Simulation summary

crystal	symmetry	case	method	theoretical direct band gap [eV]	expt.
ordered In$_{0.5}$Al$_{0.5}$P	P$\bar{4}$m2, no. 115	-	WC	1.312	In0.5Al0.5P (alloy, F-43m): smallest direct gap 2.61 eV (film, 6e+17 carriers per cm³, p-type cladding layer in laser structure, photoreflectance)
LiNbS$_{3}$	R3c, no. 161	-4.5% (0001) biaxial strain	PBE0@PBE	2.443	-
I$_{4}$PbSn	R$\bar{3}$m, no. 166	-	DFT-LDA	1.774	-
SnSiC2	P-4m2	-1% biaxial strain in the (100) plane	GW (G₀W₀@PBE)	2.628	-
rutile F$_{2}$Ni	P4$_{2}$/mnm, no. 136	-	PBEsol+U	4.530	band gap 9.0 eV
BaO$_{9}$Sr$_{2}$Ti$_{3}$	P$\bar{3}$m1, no. 164	-	HSE06 hybrid DFT	3.570	-
cubic perovskite CaO$_{3}$Sn	Pm$\bar{3}$m, no. 221	-	vdW-DF	1.477	-
SiGe	P-6m2	-0.5% biaxial strain in the (10-10) plane	HSE06 hybrid DFT	0.967	-
tetragonal HfO$_{2}$	-	(100) biaxial strain, ε$_{∥}$ = -3.6%, ε$_{⊥}$ = 0	HSE06@PBE	6.363	unstrained HfO2 (monoclinic, P21/c): smallest direct gap 5.61 eV (powder, 300 K, diffuse reflectance)
SrSnO2	Cmc21	-	HSE06 hybrid DFT	1.605	-
Cd$_{5}$S$_{4}$Se$_{4}$Zn$_{3}$	Cm, no. 8	-	r2SCAN meta-GGA	1.230	-
Cd$_{3}$Hg$_{3}$Mg$_{2}$Te$_{8}$	P222, no. 16	-	HSE06@PBE	1.190	-
cubic O$_{3}$SrTi	Pm$\bar{3}$m, no. 221	+0.5% (001) biaxial strain	GW (G₀W₀@PBE)	3.541	unstrained O3SrTi (perovskite, Pm-3m): smallest direct gap 3.75 eV (ellipsometry)
ordered Hf$_{0.75}$Ti$_{0.25}$O$_{2}$	Amm2, no. 38	-	rSCAN	3.291	-
O$_{6}$Pb$_{2}$SnZr	P4/mmm, no. 123	-	DFT-LDA	2.359	-
tetragonal O$_{2}$Zr	-	uniaxial strain ε = -2.4% along [001]	HSE06@PBE	5.910	O2Zr (tetragonal, P42/nmc): smallest direct gap 5.87 eV (film, nanostructure, 5 nm layers in Al2O3 nanolaminate, Al2O3 absorption subtracted, optical transmission and reflection)